FeB2 (space group P6/mmm) by SevenNet-0 (machine-learned potential) → volume 7.2 Å³ per atom [lab value: volume = 8.12 Å³/atom (diffraction)]